SrCuAlN (space group P4/nmm)
functional: PBEsol
calculated Eg: 0.00 eV

rhombohedral InAl₃P₃Sb (space group R3m), neutral aluminum-site vacancy (next to 1 P and 3 Sb), supercell of 32 atoms
functional: r2SCAN+rVV10
remark: doubtful
net μ_spin per cell: 1.074 μ_B

orthorhombic Na₃Sr₂CaSb₂Bi (space group Amm2), (010) surface, 13.9 Å slab
functional: AM05
electron affinity χ: 1.39 eV

BiSbSe₃, two-dimensional crystal
functional: PBEsol
average electron effective mass: 0.11 m₀

monoclinic yttrium scandium nitride Y₃Sc₅N₈ (space group Pm)
functional: optB88-vdW
calculated energy of the lowest unoccupied state relative to the highest occupied state: 0.064 eV

niobium tin sulfide NbSn₃S₈, neutral tin-site vacancy (site 2 of 2) in a sheet, 36-atom host supercell, chemical potentials taken from the elemental phases
functional: MACE-MPA-0 (machine-learned potential)
formation energy: 4.67 eV

rhombohedral ordered YGa₁.₅Al₁.₅ (space group R3̄m), (101̄1) surface, 10.4 Å slab
functional: MS0
density of states within about 0.2 eV of the Fermi energy: 0.416 states/eV per atom

tetragonal indium copper bismuth antimonide In₂Cu₂BiSb (space group P4̄m2)
functional: BEEF-vdW
remark: doubtful: it includes the strain energy of another functional's geometry
mixing energy relative to InCuSb and InCuBi in the F4̄3m structure: -0.243 meV/atom

orthorhombic intermetallic Fe₂Co₃PtNi₂ (space group Cmmm)
functional: AM05
net magnetic moment μ: 1.52 μB per atom

triclinic GaSH (space group P1), arsenic at the sulfur position (site 1 of 2), site fraction 1/8
functional: r2SCAN+D3(BJ)
unit cell dimension a: 3.642 Å
b lattice parameter: 3.643 Å
lattice constant c: 9.937 Å
mean dopant–neighbour distance over the 3 closest atoms: 2.369 Å
ΔV_atom/V_atom: 1.409 %

tetragonal barium scandium phosphide BaScP (space group P4/nmm), neutral scandium-site vacancy, supercell of 24 atoms
functional: r²SCAN
average outward breathing displacement of the defect's nearest neighbours: -0.080 Å
largest displacement of a host atom: 0.333 Å

hexagonal iridium boride IrB₃ (space group P6₃/mmc), (112̄0) surface, 4.4 Å slab
functional: HSE06
density of states within about 0.2 eV of the Fermi energy: 0.256 states/eV per atom

ScFeIn5 (space group Pmmm), Cr substituting for Fe, 1 in 4
functional: LDA
density of states within about 0.4 eV of the Fermi energy: 0.558 states/eV per atom
near-EF spin polarization: 1.58 %
net μ_spin per cell: 1.667 μ_B
maximum atom-resolved spin moment: 3.208 μ_B

tetragonal magnesium cadmium lanthanum germanide Mg₅CdLa₈Ge₂ (space group I4/mmm)
functional: r²SCAN
formation energy from the elements: -0.35 eV per atom

monoclinic ordered In₀.₅Al₀.₅Se (space group C2/c), (001) surface, 17.2 Å slab
functional: HSE06
surface energy: 0.40 J/m^2

RuCo4Ni (space group Amm2), (010) surface, 6.3 Å film
functional: HSE06
density of states within about 0.2 eV of the Fermi energy: 0.206 states/eV per atom
near-EF spin polarization: 2.58 %
maximum atom-resolved spin moment: 2.235 μ_B

Y2SnN (space group P63/mmc), O substituting for N, 1 in 8
functional: MACE-MPA-0 (machine-learned potential)
substitution energy E_sub: -2.24 eV

D03 Fe₃Ge
functional: TM
density of states within about 0.4 eV of the Fermi energy: 0.834 states/eV per atom
near-EF spin polarization: -8.44 %
maximum atom-resolved spin moment: 2.514 μ_B
experiment: Fe3Ge (Pm-3m): ordered moment = 2.2 μB (for Fe, magnetization and Mossbauer spectroscopy)

Ta5NbRu6 (space group C2/m), neutral Ta vacancy (site 1 of 3), 24-atom cell, from the pure elements
functional: PBEsol
formation energy: 3.36 eV

rhombohedral Cd₅ZnS₃Se₃ (space group R3), neutral cadmium-site vacancy (site 1 of 3), supercell of 24 atoms
functional: PBEsol
remark: doubtful
net μ_spin per cell: 0.499 μ_B
maximum atom-resolved spin moment: 0.107 μ_B

tetragonal intermetallic Ba₃Mg₂Zn (space group P4/mmm), neutral interstitial zinc, 24-atom host supercell, chemical potentials taken from the elemental phases
functional: PBEsol
remark: doubtful
formation energy: 0.46 eV

Pd8Cu2In (space group C2/m), (100) surface, 6.6 Å film
functional: PBEsol
surface energy: 1.91 J/m^2

W3GaAl3Ge2 (space group C2), (001) surface, 20.0 Å film
functional: r2SCAN+SOC
WF: 4.38 eV

tetragonal intermetallic CrRh (space group P4/mmm), cobalt at the rhodium position, site fraction 1/16
functional: HSE06
substitution energy E_sub: 1.03 eV